DFT results

According to r²SCAN+rVV10, MgF2 [Pnma] has a heat of formation of -3.77 eV/atom. When MgF2 (P42/mnm) is measured, the formation enthalpy is -1123.4 kJ/mol (298 K).

According to PBE0, double perovskite Ba2ScTaO6 [Fm-3m] has a heat of formation of -3.35 eV/atom.

At the r2SCAN level, LiGa2Al3O8 [P4332] shows a heat of formation of -2.83 eV/atom.

According to r2SCAN, Be$_8$Ir$_{16}$Si$_8$H [Immm] (nonmagnetic calculation) has a heat of formation of -0.61 eV/atom.

According to r²SCAN+rVV10, the thallium titanium oxide Tl$_2$TiO$_3$ [Pnma] has a heat of formation of -2.09 eV/atom.

According to HSE06, Cu$_3$Gd$_{11}$CeSrO$_{24}$ [P1] has a heat of formation of -2.89 eV/atom.

At the r2SCAN level, YbAl$_3$ intermetallic [P6$_3$/mmc] shows a heat of formation of -0.38 eV/atom. When YbAl3 (Pm-3m) is measured, the formation enthalpy is -130 kJ/mol (give or take 0.021, by direct calorimetry).

At the r²SCAN+rVV10 level, Sr2SF2 [I4/mmm] shows a heat of formation of -3.49 eV/atom.

According to r²SCAN+rVV10, the lithium tin oxide Li$_2$Sn$_3$O$_7$ [P-1] has a heat of formation of -1.90 eV/atom.

According to r²SCAN+rVV10, ZnNaKSiSe$_4$ [P4/nbm] has a heat of formation of -0.98 eV/atom.

At the r2SCAN level, the hafnium tin oxide HfSnO$_4$ [P2$_1$2$_1$2] shows a heat of formation of -2.80 eV/atom.

According to r²SCAN+D4, Bi2AuTe5 [R-3m] has a heat of formation of -0.11 eV/atom.

At the r²SCAN+rVV10 level, the titanium telluride TiTe$_2$ [P-3c1] shows a heat of formation of -0.81 eV/atom. In the lab, TiTe2 (P-3m1) shows a formation enthalpy of -50.9 kcal/mol.

At the r2SCAN level, K8Ba8PaNb7S32 [Pm] shows a heat of formation of -1.70 eV/atom.

At the r2SCAN level, the calcium gallium germanide Ca$_4$GaGe [P4/mmm] shows a heat of formation of -0.49 eV/atom.

According to HSEsol, PtZn$_{15}$Cd$_8$Mg$_8$Te$_{32}$ [P-4] has a heat of formation of -0.64 eV/atom.

At the HSE06 level, the zirconium tin oxide ZrSn$_2$O$_6$ [Cmmm] shows a heat of formation of -2.30 eV/atom.

At the HSE06 level, the strontium tantalum oxide Sr$_2$Ta$_2$O$_7$ [Cmcm] shows a heat of formation of -3.15 eV/atom.

According to r2SCAN, the tantalum vanadium oxide Ta$_3$V$_7$O$_{25}$ [P4/n] has a heat of formation of -2.66 eV/atom.

According to r2SCAN, MgSr$_3$Si$_2$O$_8$ [C2/c] has a heat of formation of -3.26 eV/atom. When MgSr3Si2O8 (P21/c) is measured, the formation enthalpy is -1058.9 kcal/mol, or -3.28 eV/atom (298 K).

According to r2SCAN, Ag$_4$CdAl$_3$ intermetallic [P3m1] has a heat of formation of -0.01 eV/atom.

According to r²SCAN+rVV10, the nickel telluride NiTe$_3$ [P-3m1] has a heat of formation of -0.13 eV/atom.

According to r2SCAN, Hf$_8$CuAu$_3$ intermetallic [P4/mmm] has a heat of formation of -0.38 eV/atom.

According to r²SCAN+rVV10, TaSeO$_3$F$_3$ [R-3] has a heat of formation of -2.40 eV/atom.